Computed values

triclinic Na4GeO4 (P-1)
functional: DFT (r2SCAN)
average volume per atom: 13.4 Å^3/atom

tetragonal Y3Ru2Cd (P4/mmm)
functional: DFT (r2SCAN)
average volume per atom: 21.8 Å^3/atom

wolframite-type InVO4
functional: DFT (r2SCAN)
average volume per atom: 11.0 Å^3/atom
measured: InVO4 (Cmcm): volume 13.53 Å³/atom (diffraction)

cubic Ca6MoO8 (Fm-3m)
functional: r2SCAN+rVV10
average volume per atom: 14.0 Å^3/atom

monoclinic PbZrO4 (P2/c)
functional: r2SCANh
average volume per atom: 13.0 Å^3/atom

zinc blende InAs (F-43m)
functional: r2SCAN+rVV10
average volume per atom: 28.1 Å^3/atom
measured: volume 27.79 Å³/atom (diffraction)

monoclinic La2Rh2Sn (C2/c)
functional: DFT (r2SCAN)
average volume per atom: 23.5 Å^3/atom

trigonal BaFe2H6 (P-31m), no spin
functional: DFT (r2SCAN)
average volume per atom: 10.0 Å^3/atom

B2 TiCo (Pm-3m), no spin
functional: DFT (r2SCAN)
average volume per atom: 12.8 Å^3/atom

LaIn2Bi2 (P63/mmc)
functional: r2SCAN+rVV10
average volume per atom: 36.4 Å^3/atom

2H-MoSe2
functional: r2SCAN+rVV10
average volume per atom: 20.9 Å^3/atom

orthorhombic FeCo3Ge (Cmcm)
functional: DFT (r2SCAN)
average volume per atom: 11.4 Å^3/atom

monoclinic BiInS2 (P21/m)
functional: hybrid DFT (HSE06)
average volume per atom: 26.5 Å^3/atom

orthorhombic Ti3IrN (Cmcm)
functional: DFT (PBEsol)
average volume per atom: 13.2 Å^3/atom

Ca3InN (Pm-3m)
functional: DFT (r2SCAN)
average volume per atom: 23.9 Å^3/atom

trigonal Ti2VC3 (P-3m1)
functional: DFT (r2SCAN)
average volume per atom: 9.7 Å^3/atom